First-principles data

tetragonal Cd₂Hg₂ZnTe₅ (space group I4̄m2)
functional: HSEsol
computed bandgap energy: 0.72 eV

tetragonal V₂Pt₃Zn(110) surface (space group P4/mmm), 3.8 Å film
functional: DFT (r2SCAN)
electronic density of states near the Fermi level (within about 0.2 eV): 1.109 states/eV per atom

tetragonal Sr₄Zn₄Bi₃AsF₄ (space group I4mm)
functional: HISS
computed bandgap energy: 0.87 eV

monoclinic CuAgZnZrSe₄ (space group C2)
functional: DFT (r2SCAN)
50th-percentile optical transition energy: 4.029 eV

Ga2Al4As3Sb3 (space group Pm), neutral As vacancy (site 2 of 3), 24-atom cell
functional: hybrid DFT (HSE06)
computed gap between the highest occupied and lowest unoccupied levels: 0.000 eV

orthorhombic Pb₄SnSe₂Te₃ (space group Fmm2), antimony atom occupying a lead lattice site (site 3 of 4), 1 in 12
functional: DFT (r2SCAN)
unit-cell parameter c: 31.91 Å
volumetric strain based on volume per atom: 0.166 %

rhombohedral Sr₂AuP (space group R3m)
functional: GW (G0W0@HSE06)
computed bandgap energy: 1.19 eV

monoclinic Ba₂SiSe₂S₂ (space group P2₁/m)
functional: MACE-MPA-0 (machine-learned potential)
K_0: 28 GPa

Ti2NbCN2 (space group I4/mmm)
functional: hybrid DFT (HSE06)
electronic density of states near the Fermi level (within about 0.2 eV): 0.275 states/eV per atom

monoclinic YScGe₄ (space group P2/c)
functional: DFT (PBEsol)
remark: doubtful: the cell and its end members may not have kept one structure
energy of mixing ΔE_mix (reference states: YGe₂ and ScGe₂, both in space group I41/amd): 16.34 meV atom⁻¹

tetragonal ordered Cd₀.₅Zn₀.₅O (space group P4̄m2)
functional: DFT (r2SCAN)
lattice parameter along the a axis: 3.392 Å
unit-cell parameter c: 9.733 Å

rhombohedral PtAgBi₂O₆ (space group R3), neutral oxygen-site vacancy (3-fold site), 30-atom cell
functional: DFT (r2SCAN)
remark: doubtful: the average over energy may be far from the value at the Fermi level itself, and can even change the other way
electronic density of states near the Fermi level (within about 0.4 eV): 0.342 states/eV per atom

Rh₂Ni₃, (001) surface slab, about 13 Å thick ({110} on the underlying cubic axes), with Pt for the outermost Ni
functional: DFT (r2SCAN)
electronic density of states near the Fermi level (within about 0.2 eV): 1.286 states/eV per atom
spin polarisation near the Fermi level: -28.03 %
maximum local spin moment: 0.938 μ_B

monoclinic ordered RuAs₁.₅P₀.₅ (space group Pm)
functional: PBEsol+DMFT
largest long-lived d-shell local moment in the paramagnetic state: 0.041 μ_B
largest instantaneous d-electron local moment: 1.398 μ_B

Sc3Zn2Ga (space group P4/mmm), neutral Sc vacancy (next to 4 Ga and 4 Zn), 24-atom cell, from the pure elements
functional: BEEF-vdW
remark: doubtful: it includes the strain energy of another functional's geometry
formation enthalpy: 1.80 eV

tetragonal HfZr₃NbN₅ (space group I4mm), fluorine atom occupying a nitrogen lattice site (next to 4 Hf, 1 Nb and 1 Zr), 1 in 25
functional: hybrid DFT (HSE06)
electronic density of states near the Fermi level (within about 0.4 eV): 0.245 states/eV per atom

cubic ZrAuCu₄ (space group F4̄3m), neutral copper antisite on the gold site, 24-atom cell
functional: DFT (PBEsol)
electronic density of states near the Fermi level (within about 0.4 eV): 0.453 states/eV per atom

trigonal CoCuAl₄ (space group P3m1), neutral aluminum-site vacancy (next to 12 Al), 24-atom cell, from the pure elements
functional: DFT (LDA)
remark: doubtful: it includes the strain energy of another functional's geometry
formation enthalpy: 0.89 eV

tetragonal TaW₂Mo (space group P4/mmm), scandium atom occupying a tantalum lattice site, 1 in 8
functional: PET-MAD-S 1.6 (machine-learned potential)
substitution energy E_sub: 0.57 eV

TaIrCu4 (space group F-43m)
functional: SevenNet-l3i5 (machine-learned potential)
cell volume per atom: 12.8 Å³ per atom

SrPb2Te3 (space group P-3m1)
functional: GW (G0W0@r2SCAN)
computed E_g^dir: 1.778 eV

AgH3NBr (space group P21/m), (010) surface, 11.8 Å film
functional: DFT (r2SCAN)
valence band maximum below the vacuum level: 5.38 eV

rhombohedral Ti₃Mo₂ (space group R3̄m)
functional: MACE-MPA-0 (machine-learned potential)
C44: 49.11 GPa
Poisson's ratio (Voigt–Reuss–Hill average): 0.346
polycrystalline P-wave velocity: 5.592 km s⁻¹
polycrystalline shear wave velocity: 2.716 km s⁻¹
Debye temperature from elastic constants: 359.2 K
experimental value: Ti0.6Mo0.4 (alloy, bcc (β), Im-3m): Debye temperature 365 K (calorimetric, low-temperature specific heat)

SrY2O4 (space group Fd-3m)
functional: OFR2
cell volume per atom: 16.4 Å³ per atom
experimental value: SrY2O4 (Pnma): volume 14.58 Å³/atom (diffraction)

MgSnP, (101̄1) surface slab, about 8 Å thick (on the ordered crystal's own axes)
functional: DFT (PBEsol)
lattice parameter along the a axis: 4.452 Å
lattice constant b: 18.46 Å
mean distance to the closest neighbouring atom: 2.481 Å
thickness between the outermost atoms: 6.780 Å

monoclinic Na₄Zn₂TiSnS₂Se₆ (space group Cm)
functional: optB88-vdW
remark: doubtful: it includes the strain energy of another functional's geometry
energy of mixing ΔE_mix (reference states: Na₂ZnSnSSe₃ and Na₂ZnTiSSe₃, both in space group Cm): 0.421 meV atom⁻¹

beta-BaV₂P₄O₁₄, cadmium atom occupying a vanadium lattice site, 1 in 4
functional: HSE12s
remark: doubtful
computed widest DOS gap near the Fermi level E_F: 1.913 eV

trigonal SrMg₂P₂O₈ (space group P3̄)
functional: SevenNet-0 (machine-learned potential)
cell volume per atom: 14.7 Å³ per atom

MoPtNi2 (space group I4/mmm), neutral Ni vacancy, 32-atom cell, from the pure elements
functional: DFT (PBEsol)
formation enthalpy: 1.87 eV

tetragonal Co₈FeRu₅Ni₂ (space group I4̄2m)
functional: HSE12s
computed bandgap energy: 0.00 eV

tetragonal InGa₄As₂Sb₃ (space group I4̄m2)
functional: DFT (PBEsol)
K_0: 54 GPa

cubic manganese diantimonide (MnSb₂) (space group Pa3̄), (111) slab, 11.2 Å film
functional: MS-PBEl
remark: doubtful: it includes the strain energy of another functional's geometry
surface energy γ: 0.71 J/m²